{"compound": "ZnWN2", "space_group": "P63/mmc", "method": "HSE06", "cell volume per atom [Å^3/atom]": 10}
{"compound": "Ho₂Zr₂O₇ pyrochlore", "method": "r2SCAN", "cell volume per atom [Å^3/atom]": 13}
{"compound": "Ti₂W₄Tc intermetallic", "space_group": "Amm2, orthorhombic", "method": "r2SCAN", "cell volume per atom [Å^3/atom]": 16}
{"compound": "calcium titanium oxide Ca₂TiO₄", "space_group": "P2₁/c, monoclinic", "method": "r2SCAN", "cell volume per atom [Å^3/atom]": 12}
{"compound": "CuGaGe₂N₄", "space_group": "I4̄, tetragonal", "method": "r2SCAN", "cell volume per atom [Å^3/atom]": 11}
{"compound": "YIr₂Al intermetallic", "space_group": "R3̄m, rhombohedral", "method": "r2SCAN", "cell volume per atom [Å^3/atom]": 17}
{"compound": "indium molybdenum sulfide InMoS₂", "space_group": "P6̄m2, hexagonal", "method": "PBEsol", "cell volume per atom [Å^3/atom]": 20}
{"compound": "Sn(OH)₂", "space_group": "Fdd2, orthorhombic", "method": "r2SCAN+rVV10", "cell volume per atom [Å^3/atom]": 12}
{"compound": "CaMn2N2", "space_group": "P-3m1", "method": "r2SCAN+rVV10", "cell volume per atom [Å^3/atom]": 12}
{"compound": "barium aluminum silicide Ba₂AlSi₃", "space_group": "Imm2, orthorhombic", "method": "optB86b-vdW", "cell volume per atom [Å^3/atom]": 26}
{"compound": "(SCl₂)(Br₂)", "space_group": "Pmmn, orthorhombic", "method": "r2SCAN+rVV10", "cell volume per atom [Å^3/atom]": 29}
{"compound": "LuY₄In₃ intermetallic", "space_group": "Cmcm, orthorhombic", "method": "r2SCAN", "cell volume per atom [Å^3/atom]": 29}
{"compound": "ZrGeF6", "space_group": "R3", "method": "r2SCAN", "cell volume per atom [Å^3/atom]": 17}
{"compound": "rubidium fluoride RbF₃", "space_group": "I4/mcm, tetragonal", "method": "r2SCAN+rVV10", "cell volume per atom [Å^3/atom]": 17}
{"compound": "magnesium rhodium hydride Mg₄Rh₂H₁₁", "space_group": "P4mm, tetragonal", "method": "r2SCAN", "cell volume per atom [Å^3/atom]": 8}
{"compound": "Mg3Pt3ZnGe3", "space_group": "P3m1", "method": "r2SCAN", "cell volume per atom [Å^3/atom]": 17}
{"compound": "ThIr", "space_group": "Cmcm", "method": "r2SCAN", "cell volume per atom [Å^3/atom]": 23}
{"compound": "tantalum molybdenum hydride Ta₂MoH₂", "space_group": "C2/m, monoclinic", "method": "r2SCAN", "cell volume per atom [Å^3/atom]": 11}
{"compound": "Sc₄N₃H", "space_group": "R3̄m, rhombohedral", "method": "r2SCAN", "cell volume per atom [Å^3/atom]": 12}
{"compound": "Ba2MgF6", "space_group": "P-3m1", "method": "r2SCAN", "cell volume per atom [Å^3/atom]": 14}
{"compound": "CsPt4Ge3", "space_group": "P4/mmm", "method": "r2SCAN+rVV10", "cell volume per atom [Å^3/atom]": 21}
{"compound": "niobium nitride NbN", "space_group": "P6̄2m, hexagonal", "method": "PBEsol", "cell volume per atom [Å^3/atom]": 11, "lab value": "NbN (Fm-3m): volume 10.57 Å³/atom (diffraction)"}
{"compound": "strontium calcium hydride SrCaH₂", "space_group": "R3̄m, rhombohedral", "method": "r2SCAN", "cell volume per atom [Å^3/atom]": 21}
{"compound": "barium mercury arsenide Ba₂HgAs₂", "space_group": "Ibam, orthorhombic", "method": "r2SCAN+rVV10", "cell volume per atom [Å^3/atom]": 33}
{"compound": "lithium thallium silicide Li₆Tl₂Si", "space_group": "Cmmm, orthorhombic", "method": "r2SCAN", "cell volume per atom [Å^3/atom]": 19}
{"compound": "MgAs₂O₆", "space_group": "P3̄1m, trigonal", "method": "r2SCAN+rVV10", "cell volume per atom [Å^3/atom]": 10}
{"compound": "tetragonal RbCaF₃", "method": "HSE06", "cell volume per atom [Å^3/atom]": 18, "lab value": "RbCaF3 (Pm-3m): volume 17.56 Å³/atom (diffraction)"}
{"compound": "TiO(SO₄)", "space_group": "Pnma, orthorhombic", "method": "r2SCAN", "cell volume per atom [Å^3/atom]": 12, "lab value": "volume 12.95 Å³/atom (298 K, diffraction)"}
{"compound": "CaSnTe2", "space_group": "P4/nmm", "method": "r2SCAN+rVV10", "cell volume per atom [Å^3/atom]": 32}
{"compound": "Hg4SiS6", "space_group": "Cc", "method": "r2SCAN+rVV10", "cell volume per atom [Å^3/atom]": 23, "lab value": "volume 22.96 Å³/atom (diffraction)"}
{"compound": "hafnium nickel antimonide HfNiSb", "space_group": "Pnma, orthorhombic", "method": "r2SCAN", "cell volume per atom [Å^3/atom]": 17}
{"compound": "lithium copper iron fluoride Li₂CuFeF₆", "space_group": "P1, triclinic", "method": "r2SCAN+U", "cell volume per atom [Å^3/atom]": 11}